## SnSb₂Se₂Te₂, free-standing 2D crystal
DFT-r2SCAN results
lattice parameter along the a axis: 4.187 angstrom
avg. NN distance rNN: 2.929 angstrom
vertical distance between the top and bottom atoms: 11.15 angstrom
shortest bond length from Sb to its first coordination sphere: 2.975 angstrom
distance from Sb to its farthest first-shell neighbor: 3.020 angstrom

## Pb₂SnTiO₆ in R3m, #160, biaxially strained by +2% in the (0001) plane
DFT-PBE results
lattice parameter along the a axis: 5.857 angstrom
c-axis length: 14.04 angstrom
volumetric mass density: 8.086 g/cc
avg. NN distance rNN: 2.094 angstrom
shortest bond length from O to its first coordination sphere: 1.924 angstrom
distance from O to its farthest first-shell neighbor: 2.177 angstrom

## Ga₄Te₂SeS in P3m1, #156
PBE+D3(BJ) results
lattice parameter along the a axis: 3.902 angstrom
c-axis length: 16.05 angstrom
volumetric mass density: 5.064 g/cc
avg. NN distance rNN: 2.495 angstrom

## FeB-type YNi in Pnma, #62
DFT-PBEsol results
lattice parameter along the a axis: 7.042 angstrom
lattice constant b: 4.067 angstrom
c-axis length: 5.401 angstrom
volumetric mass density: 6.338 g/cc
avg. NN distance rNN: 2.658 angstrom
experimental value: a = 7.156, b = 4.124, c = 5.515 Å (diffraction, on the paper's own axes)

## HgZnO₂ in P3m1, #156, at 10 GPa
DFT-PBE results
lattice parameter along the a axis: 3.261 angstrom
c-axis length: 11.94 angstrom
volumetric mass density: 9.004 g/cc
avg. NN distance rNN: 2.009 angstrom
mean Hg-site bond distance (CN = 4): 2.230 angstrom

## InBN₂ in Cm, #8, at 12 GPa
rev-vdW-DF2 results
lattice parameter along the a axis: 13.47 angstrom
lattice constant b: 2.745 angstrom
c-axis length: 8.128 angstrom
volumetric mass density: 6.364 g/cc
avg. NN distance rNN: 1.698 angstrom
average distance from the In site to the atoms in its nearest-neighbour shell: 2.331 angstrom

## AgCoAl in I4mm, #107, biaxially strained by +1.5% in the (001) plane
DFT-PBEsol results
lattice parameter along the a axis: 2.927 angstrom
c-axis length: 9.466 angstrom
volumetric mass density: 7.934 g/cc
avg. NN distance rNN: 2.496 angstrom
shortest bond length from Co to its first coordination sphere: 2.388 angstrom
distance from Co to its farthest first-shell neighbor: 2.388 angstrom

## K₅AgSe₃ in P6̄2m, #189, biaxially strained by -0.75% in the (0001) plane
DFT-PBEsol results
lattice parameter along the a axis: 8.743 angstrom
c-axis length: 4.780 angstrom
volumetric mass density: 2.836 g/cc
avg. NN distance rNN: 2.946 angstrom
shortest bond length from Ag to its first coordination sphere: 2.577 angstrom
distance from Ag to its farthest first-shell neighbor: 2.577 angstrom

## Ge2SeTe in P4/mmm, at 1 GPa
DFT-r2SCAN results
lattice parameter along the a axis: 4.082 angstrom
c-axis length: 5.774 angstrom
volumetric mass density: 6.071 g/cc
avg. NN distance rNN: 2.887 angstrom
shortest bond length from Te to its first coordination sphere: 2.887 angstrom
distance from Te to its farthest first-shell neighbor: 2.887 angstrom

## EuRhBC in P41
PBE+U results
lattice parameter along the a axis: 4.161 angstrom
c-axis length: 14.61 angstrom

## ZrTaN₂ in P6̄m2, #187
DFT-PBE results
lattice parameter along the a axis: 3.063 angstrom
c-axis length: 5.584 angstrom
volumetric mass density: 10.98 g/cc
avg. NN distance rNN: 2.232 angstrom
shortest bond length from Zr to its first coordination sphere: 2.297 angstrom
distance from Zr to its farthest first-shell neighbor: 2.297 angstrom

## HfZrO₄ in Pmmn, #59, uniaxially strained by +2% along [010]
DFT-PBE results
lattice parameter along the a axis: 3.680 angstrom
lattice constant b: 3.565 angstrom
c-axis length: 10.48 angstrom
volumetric mass density: 8.057 g/cc
avg. NN distance rNN: 2.075 angstrom
shortest bond length from Zr to its first coordination sphere: 2.066 angstrom

## AgMnO₂ in Cmcm, #63, biaxially strained by +3% in the (001) plane
DFT-PBEsol results
lattice parameter along the a axis: 2.975 angstrom
lattice constant b: 5.630 angstrom
c-axis length: 12.16 angstrom
volumetric mass density: 6.354 g/cc
avg. NN distance rNN: 1.979 angstrom
shortest bond length from Ag to its first coordination sphere: 2.064 angstrom

## In₅AlP₂As₄ in Pm, #6, biaxially strained by -0.8% in the (001) plane
DFT-PBE results
lattice parameter along the a axis: 7.338 angstrom
lattice constant b: 4.222 angstrom
c-axis length: 10.49 angstrom
volumetric mass density: 4.917 g/cc
avg. NN distance rNN: 2.563 angstrom
shortest bond length from As to its first coordination sphere: 2.485 angstrom

## IrCo2 in I4/mcm
DFT-PBE results
lattice parameter along the a axis: 5.716 angstrom
c-axis length: 4.990 angstrom
volumetric mass density: 12.64 g/cc
avg. NN distance rNN: 2.339 angstrom

## nickeline (NiAs) in P6₃/mmc, #194
DFT-PBE results
lattice parameter along the a axis: 3.648 angstrom
c-axis length: 5.050 angstrom
volumetric mass density: 7.626 g/cc
avg. NN distance rNN: 2.455 angstrom
shortest bond length from As to its first coordination sphere: 2.455 angstrom
distance from As to its farthest first-shell neighbor: 2.455 angstrom
experimental value: a = 3.61, c = 5.02 Å (NiAs type), density = 7.8 g/cm³ (nickeline, printed as specific gravity)